Simulation summary

Q: What does r2SCAN give for trigonal Li3Cu2Al [P-3m1]?
A: The magnetization M is 0.00 μB/atom.

Q: What does r2SCAN+rVV10 give for monoclinic Tl2Ac2SnTe5 [Cm]?
A: The magnetization M is 0.00 μB/atom.

Experimentally, VPt3 (I4/mmm) has a saturation moment per atom of 0.025 μB (4.2 K, high-field magnetization to 150 kOe).
Task: estimate the r2SCAN result for D022 VPt3 [I4/mmm].
Answer: magnetization M 0.00 μB/atom

Q: What does r2SCAN+rVV10 give for Na5AuSb2 [R-3m]?
A: The magnetization M is 0.00 μB/atom.

Task: estimate the r2SCAN+rVV10 result for monoclinic NaGaSi2N4 [Pc].
Answer: magnetization M 0.00 μB/atom

Q: What does r2SCAN give for monoclinic SrNF [C2/m]?
A: The magnetization M is 0.00 μB/atom.

Task: estimate the PBE result for SrPdN [P42/mmc].
Answer: magnetization M 0.00 μB/atom

Q: What does r2SCAN+rVV10 give for Li2AuP [Cmcm]?
A: The magnetization M is 0.00 μB/atom.

Task: estimate the r2SCAN+rVV10 result for monoclinic AsSeI [P21/c].
Answer: magnetization M 0.00 μB/atom

Q: What does PBE give for tetragonal Rb3AuBi4 [P-4m2]?
A: The magnetization M is 0.00 μB/atom.

Q: What does r2SCAN+rVV10 give for rhombohedral Pt2InSe3 [R-3m]?
A: The magnetization M is 0.00 μB/atom.

Task: estimate the r2SCAN+rVV10 result for Li2TiS3 [C2/m].
Answer: magnetization M 0.00 μB/atom